{"formula": "trigonal ordered Al2Ge0.5Si0.5As2", "sg": "P3m1", "xc": "HSE06", "mean atomic volume [Å³/atom]": 22.6}
{"formula": "tetragonal WCu4O5", "sg": "I-4", "xc": "r2SCAN+U", "mean atomic volume [Å³/atom]": 14.2}
{"formula": "zinc blende scandium phosphide", "xc": "r2SCANh", "mean atomic volume [Å³/atom]": 26.0, "measured": "ScP (Fm-3m): volume = 18.74 Å³/atom (diffraction)"}
{"formula": "rhombohedral YGa3B3O12H3", "sg": "R3", "xc": "r²SCAN", "mean atomic volume [Å³/atom]": 8.9}